Computed values

## thorium oxide selenide (ThOSe) in P4/nmm
HSE06 results
calculated minimum vertical gap between the valence and conduction bands: 1.57 eV
observed: band gap 1.65 eV (single crystal, single-crystal optical absorption)

## HgLi2SiTe4 in I-42m
HSE06 results
calculated minimum vertical gap between the valence and conduction bands: 1.57 eV

## CsAgTe3 in C2/c
HSE06 results
calculated minimum vertical gap between the valence and conduction bands: 1.23 eV

## CaGaO4B in Ccc2
HSE06 results
calculated minimum vertical gap between the valence and conduction bands: 5.90 eV
calculated fundamental gap including spin–orbit effects: 5.83 eV